Simulation summary

cubic MgPtZn (F$\bar{4}$3m, No. 216) was studied in HISS, where its volume equals 19 Å³ per atom.
Within DFT-PBEsol, monoclinic NbV$_7$W$_6$ (Pm, No. 6) is found to have a volume of 14 Å³ per atom.
rhombohedral MoBiF$_6$ (R$\bar{3}$, No. 148) was studied in DFT-PBEsol, where its volume equals 17 Å³ per atom.
trigonal Hf$_6$InGaN (P3m1, No. 156) was studied in PET-OMAD-S (machine-learned potential), where its volume equals 18 Å³ per atom.
Within DFT (r2SCAN), trigonal Y$_2$Cu$_2$GeSn (P3m1, No. 156) is found to have a volume of 20 Å³ per atom.
Within DFT (r2SCAN), In3GaSb3As (Pm) (remark: doubtful: this method may have relaxed the cell to another structure than the given one) is found to have a volume of 32 Å³ per atom.
tetragonal Na$_2$Cd$_2$AsP (P$\bar{4}$m2, No. 115) was studied in DFT (r2SCAN), where its volume equals 22 Å³ per atom.
Within DFT-PBEsol, orthorhombic Ag$_2$CuAl$_2$ (Imm2, No. 44) is found to have a volume of 15 Å³ per atom.
monoclinic SrCa$_2$V$_2$O$_8$ (C2/m, No. 12) was studied in PET-OMat-S (machine-learned potential), where its volume equals 14 Å³ per atom.
Within SevenNet-l3i5 (machine-learned potential), orthorhombic Gd$_2$ZrO$_5$ (Cmcm, No. 63) is found to have a volume of 17 Å³ per atom.
monoclinic Zr$_2$VTe$_4$ (C2/m, No. 12) was studied in DFT-PBEsol, where its volume equals 25 Å³ per atom.
Within DFT (r2SCAN), tetragonal IrPtNi$_2$Al$_4$ (I4mm, No. 107) is found to have a volume of 13 Å³ per atom.
tetragonal Ba$_2$UCuO$_6$ (I4/m, No. 87) was studied in DFT-PBEsol, where its volume equals 15 Å³ per atom.
IrSnS4 (C2/m) was studied in r²SCAN+D3(BJ), where its volume equals 20 Å³ per atom.
rhombohedral USOCl$_2$ (R3m, No. 160) was studied in LDA+U, where its volume equals 23 Å³ per atom.
Experiment gives MnO (Fm-3m) a volume of 10.97 Å³/atom (diffraction). hexagonal manganous oxide (P$\bar{6}$2m, No. 189) was studied in SOGGA11, where its volume equals 12 Å³ per atom.
Within hybrid DFT (HSE06), Al2Si2S3O3 (P1) is found to have a volume of 14 Å³ per atom.
Within DFT (r2SCAN), cubic YScAgCu (F$\bar{4}$3m, No. 216) is found to have a volume of 20 Å³ per atom.
rhombohedral TiTaZnC (R3m, No. 160) was studied in DFT-PBEsol, where its volume equals 14 Å³ per atom.
Within EAM (force field), PdNi5 (P-6m2) is found to have a volume of 12 Å³ per atom.
Within DFT-PBEsol, monoclinic Ag$_2$MnCr$_2$S$_6$ (C2/m, No. 12) is found to have a volume of 20 Å³ per atom.
Within N12-SX, rhombohedral K$_2$Rb$_2$CdP$_2$ (R3m, No. 160) is found to have a volume of 38 Å³ per atom.
SnSi4C3Ge2 (Imm2) was studied in rev-vdW-DF2, where its volume equals 16 Å³ per atom.
Within hybrid DFT (HSE06), monoclinic TiPtCu$_2$ (P2$_1$/m, No. 11) is found to have a volume of 14 Å³ per atom.
Within DFT (r2SCAN), tetragonal TaPd$_2$Cu (P4/mmm, No. 123) is found to have a volume of 15 Å³ per atom.
Within DFT-PBEsol, NbPt3Al2 (P4/mmm) is found to have a volume of 15 Å³ per atom.
Within r²SCAN+SOC, Au3ZnSn3 (R-3) is found to have a volume of 23 Å³ per atom.
monoclinic Cd$_4$HgS$_2$Se$_3$ (Cm, No. 8) was studied in PET-OMAD-S (machine-learned potential), where its volume equals 27 Å³ per atom.
Ir8Ag5Rh (Amm2) was studied in DFT-PBEsol, where its volume equals 15 Å³ per atom.
tetragonal MgFePd$_6$ (P4/mmm, No. 123) was studied in DFT-PBEsol, where its volume equals 14 Å³ per atom.
Within DFT-PBEsol, orthorhombic tristrontium diarsenide (Immm, No. 71) is found to have a volume of 39 Å³ per atom.
Within PET-OMAD-S (machine-learned potential), triclinic Pt$_3$Au$_2$Cu$_2$ (P$\bar{1}$, No. 2) is found to have a volume of 15 Å³ per atom.